Calculated properties

Calculations on Al2AsSb in Pm with DFT-r2SCAN yield an a-axis length of 7.260 angstrom, a unit cell dimension b of 4.195 angstrom, a unit-cell edge length c of 10.28 angstrom and a lattice angle β of the conventional cell of 90.04 degrees.

With DFT-r2SCAN, we obtain for Mo replacing W in WFeCo<sub>2</sub> in P4/mmm (1 in 8) an a-axis length of 3.529 angstrom, a unit-cell edge length c of 3.622 angstrom, an average distance from the dopant site to its 12 nearest neighbors of 2.515 angstrom and a relative change in volume per atom of -0.072 %.

With DFT-r2SCAN, we obtain for Ta3NbP4 in Imm2 an a-axis length of 3.320 angstrom, a unit cell dimension b of 13.27 angstrom and a unit-cell edge length c of 5.751 angstrom.

With DFT-r2SCAN, we obtain for W<sub>6</sub>AgRh<sub>17</sub> in C2 an a-axis length of 10.31 angstrom, a unit cell dimension b of 9.461 angstrom and a unit-cell edge length c of 7.015 angstrom.

With r²SCAN+D3(BJ), we obtain for TaWS<sub>3</sub>Se in Pm an a-axis length of 5.694 angstrom, a unit cell dimension b of 3.281 angstrom and a unit-cell edge length c of 12.40 angstrom.

With DFT-PBEsol, we obtain for BaIrRhCu in R3m an a-axis length of 4.332 angstrom, a unit-cell edge length c of 16.23 angstrom, a density of 9.368 g/cc, a mean NN distance of 2.639 angstrom and a shortest interatomic distance of 2.506 angstrom.

With DFT-PBEsol, we obtain for Zn substituting for Cu (site 3 of 3) in Y2Cu4SnGe3 in C222 (1 in 12) an a-axis length of 5.802 angstrom, a unit cell dimension b of 5.801 angstrom, a unit-cell edge length c of 10.35 angstrom, an average distance from the dopant site to its 5 nearest neighbors of 2.586 angstrom and a relative change in volume per atom of 0.950 %.

Calculations on Ba2CaAl2P4 in C2/m with DFT-HSE06 yield an a-axis length of 15.65 angstrom, a unit cell dimension b of 4.021 angstrom, a unit-cell edge length c of 7.600 angstrom and a lattice angle β of the conventional cell of 109.9 degrees.

With DFT-HSE06, we obtain for Ag substituting for Sc in wolframite-type ScTaO4 in P2/c (12.5% Ag) an a-axis length of 4.799 angstrom, a unit cell dimension b of 5.698 angstrom, a unit-cell edge length c of 5.117 angstrom, an average distance from the dopant site to its 6 nearest neighbors of 2.152 angstrom and a relative change in volume per atom of 0.354 %.

Calculations on Bi replacing Se in USiSe in I4/mmm (25% Bi) with DFT-PBEsol yield an a-axis length of 3.915 angstrom, a unit-cell edge length c of 16.20 angstrom, an average distance from the dopant site to its 5 nearest neighbors of 2.956 angstrom and a relative change in volume per atom of 5.478 %.

Calculations on Li substituting for Ag (next to 8 Ag and 4 Au) in Au2Ag3 in I4/mmm (1 in 15) with DFT-r2SCAN yield an a-axis length of 2.881 angstrom, a unit-cell edge length c of 20.74 angstrom, an average distance from the dopant site to its 12 nearest neighbors of 2.875 angstrom and a relative change in volume per atom of -0.673 %.

With DFT-r2SCAN, we obtain for B replacing C (next to 3 Ti and 3 V) in Ti<sub>5</sub>V<sub>3</sub>C<sub>2</sub>N<sub>2</sub> in Cm (1 in 4) an a-axis length of 6.962 angstrom, a unit cell dimension b of 6.857 angstrom, a unit-cell edge length c of 6.054 angstrom, an average distance from the dopant site to its 6 nearest neighbors of 2.109 angstrom and a relative change in volume per atom of 1.111 %.

With DFT-r2SCAN, we obtain for S replacing Br (next to 2 Ca and 1 Mn) in a sheet of Ca<sub>2</sub>MnBr<sub>6</sub> (1 in 18) an a-axis length of 4.099 angstrom, a unit cell dimension b of 21.29 angstrom, a height difference Δz between the highest and lowest atoms of 3.272 angstrom, an average distance from the dopant site to its 3 nearest neighbors of 2.578 angstrom and a change in the in-plane area per atom of -1.002 %.

Calculations on Fe<sub>5</sub>RhPt<sub>2</sub> in I4/mmm with DFT-PBEsol yield an a-axis length of 5.271 angstrom and a unit-cell edge length c of 7.316 angstrom.

With DFT-r2SCAN, we obtain for ZrZn2Al5 in P-1 an a-axis length of 3.948 angstrom, a unit cell dimension b of 3.972 angstrom, a unit-cell edge length c of 8.874 angstrom, a density of 4.388 g/cc, a mean NN distance of 2.640 angstrom and an average distance between Zr and its 12 nearest neighbours of 2.892 angstrom.

With DFT-r2SCAN, we obtain for Li replacing Au in LaPdAuIn in R3m (1 in 8) an a-axis length of 4.761 angstrom, a unit-cell edge length c of 14.16 angstrom, an average distance from the dopant site to its 10 nearest neighbors of 3.076 angstrom and a relative change in volume per atom of -0.068 %.

Calculations on Pt substituting for Au (next to 2 Au and 10 Cu) in Au3Cu13 in Amm2 (1 in 6) with DFT-r2SCAN yield an a-axis length of 7.283 angstrom, a unit cell dimension b of 7.418 angstrom, a unit-cell edge length c of 7.474 angstrom, an average distance from the dopant site to its 12 nearest neighbors of 2.634 angstrom and a relative change in volume per atom of -0.544 %.

With DFT-PBEsol, we obtain for Si replacing Al in Fe<sub>2</sub>CoAl in Pmmm (1 in 8) an a-axis length of 2.809 angstrom, a unit cell dimension b of 3.928 angstrom, a unit-cell edge length c of 3.987 angstrom, an average distance from the dopant site to its 8 nearest neighbors of 2.382 angstrom and a relative change in volume per atom of -0.745 %.

Calculations on Sb replacing Ge (site 5 of 6) in Ge<sub>6</sub>C in C2/m (1 in 24) with DFT-r2SCAN yield an a-axis length of 16.55 angstrom, a unit cell dimension b of 3.872 angstrom, a unit-cell edge length c of 9.352 angstrom, an average distance from the dopant site to its 4 nearest neighbors of 2.594 angstrom and a relative change in volume per atom of 2.326 %.

With r²SCAN+rVV10, we obtain for Co replacing Hg in orthorhombic HgO (1 in 16) an a-axis length of 6.653 angstrom, a unit cell dimension b of 5.390 angstrom, a unit-cell edge length c of 3.488 angstrom, an average distance from the dopant site to its 2 nearest neighbors of 1.886 angstrom and a relative change in volume per atom of -2.460 %.

Calculations on F replacing O (site 1 of 3) in Mg<sub>3</sub>MnO<sub>4</sub> in Pmmm (1 in 16) with DFT-r2SCAN yield an a-axis length of 3.017 angstrom, a unit cell dimension b of 4.291 angstrom, a unit-cell edge length c of 6.112 angstrom, an average distance from the dopant site to its 6 nearest neighbors of 2.237 angstrom and a relative change in volume per atom of 2.330 %.

Calculations on SrCa<sub>2</sub>TeO<sub>6</sub> in R-3 with DFT-HSE06 yield an a-axis length of 5.913 angstrom and a unit-cell edge length c of 14.13 angstrom.

With DFT-PBEsol, we obtain for TiNi<sub>6</sub>Ge in P4/mmm an a-axis length of 3.548 angstrom and a unit-cell edge length c of 7.055 angstrom.

Calculations on Bi substituting for Sr in SrSiO3 in Pm-3m (1 in 8) with DFT-PBEsol yield an a-axis length of 3.683 angstrom, an average distance from the dopant site to its 12 nearest neighbors of 2.579 angstrom and a relative change in volume per atom of 2.600 %.

As measured, Ga2Se2Te (I41md) has a = 7.261, c = 10.72 Å (diffraction). With DFT-r2SCAN, we obtain for Ga<sub>2</sub>Se<sub>2</sub>Te in I4<sub>1</sub>md an a-axis length of 7.343 angstrom and a unit-cell edge length c of 10.82 angstrom.

Calculations on Pd<sub>6</sub>BiAs in C2/m with DFT-PBEsol yield an a-axis length of 7.767 angstrom, a unit cell dimension b of 4.507 angstrom, a unit-cell edge length c of 7.730 angstrom, a density of 12.00 g/cc, a mean NN distance of 2.617 angstrom and an average distance between Bi and its 14 nearest neighbours of 2.964 angstrom.

Calculations on Sc10Ga3Sb3 in P-62m with DFT-r2SCAN yield an a-axis length of 8.205 angstrom and a unit-cell edge length c of 6.008 angstrom.

With DFT-r2SCAN, we obtain for Nb replacing Ta in TaP in I4<sub>1</sub>md (25% Nb) an a-axis length of 3.329 angstrom, a unit-cell edge length c of 11.40 angstrom, an average distance from the dopant site to its 6 nearest neighbors of 2.536 angstrom and a relative change in volume per atom of 0.190 %.

In experiments on CoC4N2H8O4 (C2/m), a = 7.648, b = 8.299, c = 5.494 Å (120 K, X-ray diffraction, on the paper's own axes). Calculations on CoC<sub>4</sub>N<sub>2</sub>H<sub>8</sub>O<sub>4</sub> in C2/m with HSE06+D3 yield an a-axis length of 7.619 angstrom, a unit cell dimension b of 8.231 angstrom, a unit-cell edge length c of 5.515 angstrom, a density of 2.098 g/cc, a mean NN distance of 1.173 angstrom and a lattice angle β of the conventional cell of 108.6 degrees.

Calculations on Ni replacing Pd in L12 VPd<sub>3</sub> (1 in 24) with DFT-r2SCAN (remark: doubtful) yield an a-axis length of 3.865 angstrom, an average distance from the dopant site to its 12 nearest neighbors of 2.693 angstrom and a relative change in volume per atom of -0.898 %.

Calculations on Nb substituting for Zr in HfZrCGe in P-6m2 (1 in 8) with DFT-r2SCAN yield an a-axis length of 3.304 angstrom, a unit-cell edge length c of 13.57 angstrom, an average distance from the dopant site to its 3 nearest neighbors of 2.239 angstrom and a relative change in volume per atom of -0.978 %.

Calculations on IrPt3Ge4 in Pm with DFT-r2SCAN yield an a-axis length of 5.654 angstrom, a unit cell dimension b of 3.703 angstrom and a unit-cell edge length c of 6.157 angstrom.